KNdTe4 (P4/nbm): calculated and measured properties

### Volume
| source | value | notes |
|---|---|---|
| lab | 34.78 Å³/atom | diffraction |
| hybrid DFT (HSE06) | 35.65 Å³/atom | calculated |
| r²SCAN+rVV10 | 34.67 Å³/atom | calculated |
| DFT (PBE) | 36.22 Å³/atom | calculated |